Simulation summary

Calculations on TeZn (-0.5% biaxial strain parallel to (110)) with DFT-PBEsol yield an average volume per atom of 28 Å³/atom. In the lab, unstrained TeZn (F-43m) shows a volume of 28.22 Å³/atom (diffraction).